Simulation summary

At the B3LYP level, copper (Cu) shows an atomic volume of 12.6 Å³/atom. Experiment gives it a volume of 11.81 Å³/atom (diffraction).

At the MS2 level, C15 Rh$_2$Sm shows an atomic volume of 17.6 Å³/atom. Experimentally, it has a volume of 17.86 Å³/atom (diffraction).

At the LAK level, hexagonal Mo$_5$Ge$_3$ (P6$_3$/mcm) shows an atomic volume of 15.8 Å³/atom.

At the AM05 level, dolomite calcium magnesium carbonate shows an atomic volume of 10.8 Å³/atom. In experiments on it, the volume is 10.67 Å³/atom (diffraction).

At the vdW-DF2 level, tetragonal Zn$_3$P$_2$S$_8$ (P-4n2) shows an atomic volume of 23.4 Å³/atom. When it is measured, the volume is 21.31 Å³/atom (diffraction).

At the DFT (PBE) level, Ba2YInSe5 (Cmc21) shows an atomic volume of 30.8 Å³/atom. As measured, it has a volume of 29.37 Å³/atom (153 K, diffraction).

According to PBE+D3, rock salt strontium selenide has an atomic volume of 30.0 Å³/atom. Experiment gives it a volume of 30.23 Å³/atom (diffraction).

At the r2SCAN meta-GGA level, rock salt cobalt monoxide (Fm-3m) shows an atomic volume of 9.5 Å³/atom. In the lab, it shows a volume of 9.65 Å³/atom (diffraction).

According to optB88-vdW, orthorhombic NiLu (Pnma) has an atomic volume of 18.5 Å³/atom.

At the vdW-DF-cx level, H3PO4 (P21/c) shows an atomic volume of 10.2 Å³/atom. Experiment gives H3PO4 (P21/c) a volume of 10.06 Å³/atom (295 K, diffraction).

According to B3LYP, hexagonal Co$_3$CeB$_2$ (P6/mmm) has an atomic volume of 11.7 Å³/atom. In the lab, it shows a volume of 11.23 Å³/atom (diffraction).

At the LAK level, rhombohedral rubidium metaborate (RbBO$_2$) (R-3c) shows an atomic volume of 15.9 Å³/atom. When RbBO2 (R-3c) is measured, the volume is 16.12 Å³/atom (293 K, diffraction).

At the revPBE level, orthorhombic LaScO3 (Pnma) shows an atomic volume of 13.8 Å³/atom. In the lab, it shows a volume of 13.31 Å³/atom (diffraction).

According to DFT (PBEsol), CdI2-type VCl2 (P-3m1) has an atomic volume of 21.4 Å³/atom.

According to r2SCAN+rVV10, spinel zinc cobaltite has an atomic volume of 9.3 Å³/atom.

According to vdW-DF3-opt2, monoclinic Cu2GeS3 (Cc) has an atomic volume of 18.5 Å³/atom.